Simulation summary

compound	space group	case	theory	remark	result	experiment
cubic HfRh3	Pm-3m, cubic	-	optB86b-vdW	-	unit-cell edge length a 3.915 Å	a = 3.911 Å (Cu3Au type)
cubic Tm2CdS4	Fd-3m, cubic	-	RPBE	-	average volume per atom 26 Å³/atom	-
orthorhombic TlTiO(PO4)	Pna21, orthorhombic	-	r2SCAN0	-	average volume per atom 14 Å³/atom	volume 13.72 Å³/atom (293 K, diffraction)
NaBrO3	P213	-	LDA	-	bulk modulus 41 GPa	bulk modulus 30.8 GPa (298 K, adiabatic)
L12 Cu3Au	Pm-3m	-	r2SCAN+rVV10	-	elastic modulus C33 213 GPa; elastic modulus C44 80.0 GPa; elastic modulus C66 80.0 GPa	C44 66.3 GPa (fcc, single crystal, ordered)
rock-salt RbF	Fm-3m	-	MACE-MPA-0 (a learned potential that was trained on PBE), at its own relaxed structure and not DFT's	-	average volume per atom 23 Å³/atom	volume 22.43 Å³/atom (diffraction)
tetragonal CeB4	P4/mbm, tetragonal	-	r2SCANh	-	enthalpy of formation -0.7 eV atom⁻¹	-
CsCl-type CsI	Pm-3m	-	revPBE+D3	-	elastic modulus C33 21.5 GPa; elastic modulus C44 5.8 GPa; elastic modulus C66 5.8 GPa	C44 6.29 GPa (CsCl type, single crystal, 298 K)
tetragonal MnSn2	I4/mcm, tetragonal	-	optB86b-vdW	in its own antiferromagnetic order	magnetic moment 0.0 μB per atom	-
C40 VSi2	-	-	AM05	-	m_spin(V) 0.00 μ_B	-
rhodochrosite (MnCO3)	-	-	rVV10	in its own antiferromagnetic order	magnetic moment 0.0 μB per atom	-
orthorhombic PbFeO(BO3)	Pnma, orthorhombic	-	LAK, Reuss's bound, as under hydrostatic pressure	-	bulk modulus 69 GPa	-
marcasite-type RuP2	Pnnm, orthorhombic	single point on the r2SCAN geometry	PBE0	-	calculated smallest valence-to-conduction band separation at the same k-point 2.47 eV	-
TlInP2Se6	P-1	-	optB88-vdW	-	enthalpy of formation -0.3 eV atom⁻¹	-
NaYTe4O10	P42/nbc	on the r2SCAN structure	G₀W₀@HSE06	-	calculated bandgap energy 5.7 eV	-
wurtzite CdSe	P63mc	-	BEEF-vdW	without LO-TO splitting	top zone-centre optical mode 170 cm⁻¹	-